Computed values

formula & symmetry & theory & V/N [A^3/atom] & experimental value \\
\hline
NiSi2 & Fm-3m & optPBE-vdW & 13.7 & volume 13.17 Å³/atom (diffraction) \\